Task: estimate the PBE+D3(BJ) result for an ultrathin sheet of Sb₃ScSe₂Te₄ [Pm, #6] (2 layers thick) (remark: doubtful).
Answer: ionization energy 5.24 eV

When SnTe (Fm-3m) is measured, the band gap is 0.18 eV (rock salt).
Task: estimate the MS2 result for rock salt tin telluride [Fm3̄m, #225].
Answer: calculated band gap 0.00 eV

Task: estimate the SevenNet-0+D3(BJ) (machine-learned potential) result for the B20 osmium monosilicide (001) surface (4.8-Å-thick slab).
Answer: surface energy 2.86 J/m2

Task: estimate the DFT-LDA result for Al₃As₂O₁₂P [C2, #5] (remark: doubtful: it includes the strain energy of another functional's geometry).
Answer: formation energy -2.42 eV/atom